Simulation summary

Q: What does GGA-PBEsol give for a neutral Ni-on-Fe antisite defect (next to 3 Co, 4 Fe, 3 Ni and 2 Pd) in monoclinic Co2Fe6Ni3Pd (P2/m) (24-atom cell) (remark: doubtful)?
A: The spin polarization near the Fermi level is -36.79 %.

Q: What does r²SCAN give for the (101) face of tetragonal Ga10PdSr2 (I4/mmm) (4.3 Å film)?
A: The surface energy σ is 0.89 J m-2.

Task: estimate the r²SCAN result for the (001) surface of K2IrCl2Br4 (C2/m) (11.7 Å film).
Answer: average nearest-neighbor distance 2.598 Å, slab thickness between the outermost nuclei 8.825 Å and shortest interatomic distance d_min 2.318 Å

Q: What does SOGGA give for In incorporated on the Mg sublattice in cubic CuMgNiY (F-43m) (1 in 8)?
A: The electronic DOS in a window of about ±0.4 eV centered on the Fermi energy is 0.663 states/eV per atom.

Q: What does r²SCAN give for Li substituting for Au (12-fold site) in Au4AgCu2 (Pbam) (1 in 16)?
A: The electronic DOS in a window of about ±0.4 eV centered on the Fermi energy is 0.277 states/eV per atom.

Q: What does HISS give for the (10-10) face of hexagonal Mn3SiTa2 (P63/mmc) (4.2 Å film)?
A: The electronic DOS in a window of about ±0.2 eV centered on the Fermi energy is 0.424 states/eV per atom, the spin polarization near the Fermi level is -35.13 % and the maximum atom-resolved spin moment is 4.195 μ_B.

Q: What does SevenNet-0 (machine-learned potential) give for the (001) face of monoclinic N3Sc2Zr2 (C2/m) (5.4 Å film)?
A: The surface energy σ is 1.28 J m-2.

Task: estimate the HSE06 result for a neutral Au-on-Mg antisite in Mg4AuCu (I422) (48-atom cell).
Answer: electronic DOS in a window of about ±0.4 eV centered on the Fermi energy 0.314 states/eV per atom

Task: estimate the M05 result for Cl incorporated on the Te sublattice (6-fold site) in sulphotsumoite (Bi3STe2) (1 in 12) (remark: doubtful).
Answer: net μ_spin per cell 0.500 μ_B and maximum atom-resolved spin moment 0.018 μ_B

Task: estimate the LDA result for As substituting for Te in Ag2In2Se3Te (C2) (1 in 4) (remark: doubtful: it includes the strain energy of another functional's geometry).
Answer: substitutional energy 0.98 eV

Q: What does GGA-PBEsol give for SrRhBi (P21/m) (remark: without LO-TO splitting)?
A: The maximum zone-center phonon frequency (no LO-TO splitting) is 223 cm-1.

Task: estimate the PET-OMat-S (machine-learned potential) result for tetragonal Ge2Ni2Zr (I4/mmm).
Answer: B0 153 GPa

Q: What does r²SCAN give for the (10-11) face of rhombohedral Ir4Rh (R-3m) (7.0 Å film)?
A: The theoretical energy gap is 0.00 eV.

Q: What does rVV10 give for orthorhombic As7Ga8P (Fmm2)?
A: The theoretical largest energy gap near the Fermi level is 0.420 eV and the theoretical energy of the lowest unoccupied state relative to the highest occupied state is 0.420 eV.

Task: estimate the v2-sregTM result for rock-salt NV (Fm-3m).
Answer: electronic DOS in a window of about ±0.4 eV centered on the Fermi energy 0.834 states/eV per atom

Task: estimate the SCAN0 result for BaCaAs2 (P-6m2).
Answer: theoretical largest energy gap near the Fermi level 1.389 eV and theoretical energy of the lowest unoccupied state relative to the highest occupied state 1.389 eV

Task: estimate the HISS result for PtV2Se6 (C2/m).
Answer: theoretical energy gap 0.00 eV

Task: estimate the GGA-PBEsol result for CoNi5 (P4/mmm).
Answer: magnetic moment per atom 0.80 μB per atom

Task: estimate the GGA-PBEsol result for the (110) face of monoclinic AgCaSr (C2/m) (4.0 Å film).
Answer: average nearest-neighbor distance 3.046 Å, slab thickness between the outermost nuclei 3.175 Å and shortest interatomic distance d_min 2.861 Å

Task: estimate the GGA-PBEsol result for Se incorporated on the Mg sublattice in tetragonal C2Mg (P42/mnm) (1 in 16).
Answer: substitutional energy 4.44 eV

Task: estimate the GGA-PBEsol result for L10 FeNi.
Answer: magnetic moment per atom 1.59 μB per atom
As measured, Fe0.5Ni0.5 (alloy, Fm-3m) has a saturation moment per atom of 1.69 μB (experimental value quoted from Swartzendruber et al.).

Q: What does vdW-DF-cx give for monoclinic BiSc2Te (C2/m)?
A: The theoretical energy gap is 0.00 eV.

Task: estimate the PBEsol+D3 result for the (11-20) face of rhombohedral AsBr6KLi2 (R-3) (6.7 Å film).
Answer: IP 6.75 eV

Task: estimate the r²SCAN result for tetragonal Au2Nb2V (I4/mmm).
Answer: electronic DOS in a window of about ±0.2 eV centered on the Fermi energy 0.730 states/eV per atom

Q: What does r²SCAN give for Li incorporated on the Au sublattice in L12 AuCu3 (Pm-3m) (1 in 8)?
A: The a is 3.723 Å, the doped-site bond distance d_avg, averaged over the 12 nearest neighbours is 2.589 Å and the volumetric strain based on volume per atom is -1.125 %.

Q: What does rMS-RPBEl give for monoclinic MgNiSi3 (C2/m)?
A: The electronic DOS in a window of about ±0.4 eV centered on the Fermi energy is 0.242 states/eV per atom.

Task: estimate the MACE-MPA-0 (machine-learned potential) result for Sn substituting for Ge (7-fold site) in Pt3Ge2 (Cmcm) (1 in 12).
Answer: substitutional energy 0.21 eV

Task: estimate the r²SCAN result for trigonal CoFe2 (P-3m1).
Answer: a 4.009 Å, unit-cell parameter c 4.922 Å, ρ 8.271 g/cm3, average nearest-neighbor distance 2.455 Å and shortest interatomic distance d_min 2.454 Å

Q: What does SOGGA give for a substitutional Pb impurity in cubic V (Im-3m) (1 in 54)?
A: The electronic DOS in a window of about ±0.4 eV centered on the Fermi energy is 1.509 states/eV per atom.

Q: What does HSE06 give for monoclinic Ge4SeTe3 (Cm)?
A: The theoretical largest energy gap near the Fermi level is 0.783 eV and the theoretical energy of the lowest unoccupied state relative to the highest occupied state is 0.783 eV.

Q: What does r²SCAN give for a neutral Ni vacancy (site 1 of 3) in PtNi5Al6 (Pmmm) (24-atom cell)?
A: The electronic DOS in a window of about ±0.4 eV centered on the Fermi energy is 0.402 states/eV per atom.

Q: What does r²SCAN give for the (100) face of tetragonal NTa2Zr (P4/nmm) (9.9 Å film)?
A: The work function φ is 3.54 eV.